DFT results

the Al5GaN6(10-10) surface (space group P31m, no. 157) (t_film = 14.1 Å) was studied in GGA-PBE, where its E_vac − E_VBM equals 5.84 eV. A 2D sheet of 3R-tungsten disulphide (space group R3m, no. 160) (3L) was studied in PBE0@PBE (remark: doubtful), where its E_vac − E_VBM equals 5.58 eV. As measured, WS2 (R3m) has an ionisation energy of 5.74 eV (film, 1 layer).